Computed values

Crystal	Symmetry	Case	Method	Remark	Result	expt.
ThCr2Si2-type LaCo2P2	-	-	MN15-L	-	electronic DOS in a window of about ±0.2 eV centered on the Fermi energy 0.453 states/eV per atom; spin polarization P close to the Fermi level 8.07 %; highest spin magnetic moment among all atomic sites 1.019 Bohr magnetons	ordered moment 0.46 μB (single crystal, for Co, 2 K, spontaneous magnetisation per Co)
V6N2O	P-31m	-	r²SCAN+rVV10	-	volume per atom 10.4 Å^3/atom	-
La2S2Te	Immm	-	r2SCAN	-	volume per atom 36.2 Å^3/atom	-
Cs3Au2I	Immm	uniaxial strain ε = -1% along [001]	PBEsol	-	volume per atom 48.8 Å^3/atom	-
Ga2In2As2PSb	P2	-	TPSSh	doubtful: the run may have ended in a false, metastable or unconverged electronic or spin state	calculated minimum direct band gap 0.154 eV	-
Mg2HgZnTe4	Pmm2	-	PET-OMAD-S (machine-learned potential)	-	formation energy from the elements -0.53 eV atom⁻¹	-
ordered Sr0.25Ca0.75S	Cmmm	-	vdW-DF-cx	-	volume per atom 23.6 Å^3/atom	-
SrAgF4	I4/mcm	-	SCAN+rVV10	doubtful: it includes the strain energy of another functional's geometry	formation energy from the elements -2.79 eV atom⁻¹	-
RbScMnCl6	P312	-	r2SCAN	doubtful	electron effective mass m* 4.16 m_e	-
BaMgCu2	R-3m	-	HSE06	-	lowest ω_opt(Γ) (< 0 if imaginary) 61.73 cm⁻¹	-
Cs3KAu2As2	Pm	-	PBEsol	doubtful	low-frequency dielectric constant 13.9	-
Al2RuCu	Fm-3m	with the lattice vectors of Ti2RuCu	PBEsol	-	lowest ω_opt(Γ) (< 0 if imaginary) 119.9 cm⁻¹; electron-phonon coupling strength λ 0.421; electron MFP at 300 K 7.613 nm	-
In2Al2P3N	Pmm2	-	PBEsol	-	lowest ω_opt(Γ) (< 0 if imaginary) 56.06 cm⁻¹; mean κ_lat (T = 300 K) 16.63 W/(m·K); κl,avg (300 K, no isotope scattering) 16.66 W/(m·K)	-
MgScAu2Si2	P-6m2	-	MACE-MPA-0 (machine-learned potential)	-	lowest ω_opt(Γ) (< 0 if imaginary) 68.69 cm⁻¹	-
ordered Hg0.5Cd0.5Te	Pmc21	-	PBEsol	-	volume per atom 34.4 Å^3/atom	-
CsSrInBr6	P312	-	optB88-vdW	doubtful: it relaxed to a cell whose proportions differ from the given one's by over 8%; without LO-TO splitting	highest optical phonon frequency at Γ 172 cm⁻¹	-